Computed values

1. MgF2 (P42/m): DFT (PBE) volume 17.5 Å³/atom; vs measured: MgF2 (P42/mnm): volume 10.88 Å³/atom (diffraction)
2. PdBa8Te5O24 (R3m): DFT (r2SCAN) volume 15.9 Å³/atom
3. Cr3GeN (P-421m): r²SCAN+rVV10 volume 12.4 Å³/atom; vs measured: volume 11.59 Å³/atom (diffraction)
4. HgNa2Cl4 (Cmmm): r²SCAN+rVV10 volume 24.4 Å³/atom
5. Mg2EuN2 (P-3m1): DFT (PBE) volume 14.1 Å³/atom
6. Ti2LaCaO6 (R32): DFT (r2SCAN) volume 11.8 Å³/atom
7. GaGeBr5 (P-1): r²SCAN+D4 volume 32.3 Å³/atom
8. Pt2IrB2 (P63/mmc): DFT (r2SCAN) volume 12.0 Å³/atom